Calculated properties

Sn3SiO8 [R-3] / GGA-PBE / volume per atom: 10 Å3/atom
alpha-Co2Si / SevenNet-l3i5 (machine-learned potential) / volume per atom: 11 Å3/atom [expt.: volume = 10.89 Å³/atom (diffraction)]
Nb2S5 [I4/mmm] / SevenNet-0 (machine-learned potential) / volume per atom: 34 Å3/atom
GaAlSe3 [Cm] / GGA-PBE / volume per atom: 23 Å3/atom
TiPt3Se8 [C2/m], (100) in-plane biaxial strain of -2.4% / rev-vdW-DF2 / volume per atom: 21 Å3/atom
wurtzite ZnTe [P63mc], -1.5% biaxial strain in the (0001) plane / PET-MAD-S 1.6 (machine-learned potential) / volume per atom: 28 Å3/atom [expt.: unstrained ZnTe (P63mc): volume = 27.59 Å³/atom (diffraction)]
rock salt FeO, I4/mmm before relaxation / MACE-MPA-0 (machine-learned potential) / volume per atom: 11 Å3/atom [expt.: volume = 10.12 Å³/atom (298 K, diffraction)]
Cr5Te8 [P-3m1], -1% biaxial strain in the (0001) plane / PET-OMat-S (machine-learned potential) / volume per atom: 25 Å3/atom
ZrNb5N6 [R32], under 3 GPa pressure / PET-OMat-S (machine-learned potential) / volume per atom: 11 Å3/atom
cubic spinel CdIn2O4, (001) in-plane biaxial strain of +1.5% / PET-MAD-S 1.6 (machine-learned potential) / volume per atom: 14 Å3/atom [expt.: unstrained CdIn2O4 (Fd-3m): volume = 13.75 Å³/atom (diffraction)]
MnZnPI [P3m1] / PET-OMat-S (machine-learned potential) (remark: not the ground state) / volume per atom: 23 Å3/atom
Be3CdS2Te2 [R3m] / vdW-DF-cx / volume per atom: 21 Å3/atom
Cr2CN [R-3m], NSP calculation / r²SCAN / volume per atom: 8 Å3/atom
Ge4SnSiN8 [R3m], (0001) in-plane biaxial strain of -1% / revPBE / volume per atom: 10 Å3/atom
HfZr3O8 [Pmm2], uniaxial strain ε = -1.2% along [001] / PET-OMAD-S+D3(BJ) (machine-learned potential) / volume per atom: 11 Å3/atom
SrGe6N8 [Imm2] / MACE-MPA-0 (machine-learned potential) / volume per atom: 14 Å3/atom
MoPtNiAl3 [Amm2], uniaxial strain ε = -1.2% along [100] / GGA-PBEsol / volume per atom: 14 Å3/atom
Al3GaBi4 [P-43m], (001) in-plane biaxial strain of +1% / PET-MAD-S 1.6 (machine-learned potential) / volume per atom: 33 Å3/atom
wurtzite AlSb [P63mc], -2.4% biaxial strain in the (11-20) plane / GGA-PBE / volume per atom: 29 Å3/atom [expt.: unstrained AlSb (F-43m): volume = 28.86 Å³/atom (diffraction)]
Pd2Ge [P63/mmc], under 5 GPa pressure / GGA-PBE / volume per atom: 15 Å3/atom
Cd3B2Ge3C2 [P-6m2] / SevenNet-l3i5 (machine-learned potential) / volume per atom: 16 Å3/atom
GeBiSbSe4 [I-4m2] / PET-MAD-S 1.6 (machine-learned potential) / volume per atom: 27 Å3/atom
NbVC [P3m1] / PET-OMat-S (machine-learned potential) / volume per atom: 13 Å3/atom
CdZn3SSe3 [R3m], uniaxial strain ε = +1% along [1-100] / Stillinger-Weber (force field) / volume per atom: 23 Å3/atom
CuAlCr4S8 [F-43m], +1% uniaxial strain along [111] / SevenNet-0 (machine-learned potential) / volume per atom: 18 Å3/atom
LaNi2VO7 [Pmmn] / PBE+U / volume per atom: 13 Å3/atom
Ti2PtPdSi2 [Pmn21], uniaxial strain ε = +2.4% along [001] / PET-OMat-S (machine-learned potential) / volume per atom: 15 Å3/atom
BaPbZr2O6 [Pmm2] / r²SCAN+rVV10 / volume per atom: 15 Å3/atom
LiBe2SiGe [P4/nmm], -0.5% biaxial strain in the (001) plane / MACE-MPA-0 (machine-learned potential) / volume per atom: 14 Å3/atom
Ta3Ge4Si2 [C222], +1% uniaxial strain along [001] / r²SCAN / volume per atom: 16 Å3/atom
AlGa3O6 [R3] / GFN1-xTB (tight binding) / volume per atom: 10 Å3/atom
TiSiO4 [Cmmm] / BLYP / volume per atom: 10 Å3/atom